{"formula": "HfZr2Ti3N6", "sg": "P3m1", "case": "+0.5% biaxial strain in the (11-20) plane", "xc": "SevenNet-0 (machine-learned potential)", "volume [Å³ per atom]": 11}
{"formula": "SrCaGaTaO6", "sg": "I-4", "xc": "MACE-MPA-0 (machine-learned potential)", "volume [Å³ per atom]": 12}
{"formula": "Li8HfO6", "sg": "R-3", "case": "+2% uniaxial strain along [0001]", "xc": "MACE-MPA-0 (machine-learned potential)", "volume [Å³ per atom]": 9}
{"formula": "Bi5AsSe3Te3", "sg": "P3m1", "xc": "rVV10", "volume [Å³ per atom]": 32}
{"formula": "FePO4", "sg": "Cmcm", "xc": "PBE", "volume [Å³ per atom]": 11, "observed": "FePO4 (P3121): volume 13.62 Å³/atom (173 K, diffraction)"}
{"formula": "KAuS", "sg": "Cmcm", "xc": "SevenNet-0 (machine-learned potential)", "remark": "doubtful: it relaxed to a cell whose proportions differ from the given one's by over 8%", "volume [Å³ per atom]": 30, "observed": "volume 26.89 Å³/atom (diffraction)"}
{"formula": "akimotoite (MgSiO3)", "sg": "R-3", "xc": "LDA", "volume [Å³ per atom]": 9, "observed": "volume 8.75 Å³/atom (diffraction)"}
{"formula": "Ba2ZrTiO6", "sg": "Amm2", "xc": "PBE", "volume [Å³ per atom]": 14}
{"formula": "PtSeTe", "sg": "P3m1", "case": "-1.2% uniaxial strain along [11-20]", "xc": "MACE-MPA-0 (machine-learned potential)", "remark": "doubtful: it relaxed to a cell whose proportions differ from the given one's by over 8%", "volume [Å³ per atom]": 24}
{"formula": "YLuO3", "sg": "R3c", "case": "-0.75% uniaxial strain along [11-20]", "xc": "PET-MAD-S 1.6+D3(BJ) (machine-learned potential)", "volume [Å³ per atom]": 14}
{"formula": "TiZrO4", "sg": "P-4m2", "xc": "PBE", "volume [Å³ per atom]": 11}
{"formula": "molybdenum phosphide", "sg": "P6_3/mmc", "case": "started as NiAs type", "xc": "PET-OMat-S (machine-learned potential)", "volume [Å³ per atom]": 15, "observed": "MoP (P-6m2): volume 14.35 Å³/atom (diffraction)"}
{"formula": "ScTaMo2", "sg": "P2/m", "xc": "PET-OMAD-S (machine-learned potential)", "volume [Å³ per atom]": 17}
{"formula": "lutetium scandate", "sg": "R3m", "xc": "PET-OMat-S (machine-learned potential)", "volume [Å³ per atom]": 13}
{"formula": "manganese dioxide", "sg": "Pnnm", "xc": "LDA", "volume [Å³ per atom]": 9, "observed": "MnO2 (P42/mnm): volume 9.30 Å³/atom (diffraction)"}
{"formula": "Sc4AlN5", "sg": "C2/m", "case": "+3% biaxial strain in the (010) plane", "xc": "PBE", "volume [Å³ per atom]": 11}
{"formula": "InCuSc2O4", "sg": "P-6m2", "xc": "LDA", "volume [Å³ per atom]": 13}
{"formula": "Sc6CoTe2", "sg": "P-62m", "xc": "PBEsol", "volume [Å³ per atom]": 21}
{"formula": "FePdB2", "sg": "Amm2", "case": "+2.4% biaxial strain in the (001) plane", "xc": "PBE", "volume [Å³ per atom]": 9}
{"formula": "Sn4SSe2Te", "sg": "Pmm2", "case": "-1% biaxial strain in the (001) plane", "xc": "LDA", "volume [Å³ per atom]": 27}
{"formula": "CsCl-type SbIn", "sg": "Pm-3m", "xc": "revPBE", "volume [Å³ per atom]": 28, "observed": "SbIn (F-43m): volume 33.98 Å³/atom (diffraction)"}
{"formula": "Sr3HfMn2O9", "sg": "P4mm", "xc": "PBEsol", "volume [Å³ per atom]": 12}
{"formula": "arsenic selenide", "sg": "R-3m", "xc": "PBE+D4", "volume [Å³ per atom]": 22, "observed": "As2Se3 (P21/c): volume 25.93 Å³/atom (diffraction)"}
{"formula": "Pb4Ti2Sb2O13", "sg": "Imm2", "case": "-0.75% biaxial strain in the (100) plane", "xc": "PET-OMat-S (machine-learned potential)", "volume [Å³ per atom]": 14}